PET-MAD-S 1.6 (machine-learned potential) predicts that cubic mercury telluride (space group F-43m) (-1.5% strain applied along the [110] axis) has a volume of 35 Å³ per atom. When unstrained HgTe (F-43m) is measured, the volume is 33.85 Å³/atom (diffraction).

rVV10 predicts that YBrCl<sub>2</sub> (space group P1) has a formation energy of -2.4 eV per atom.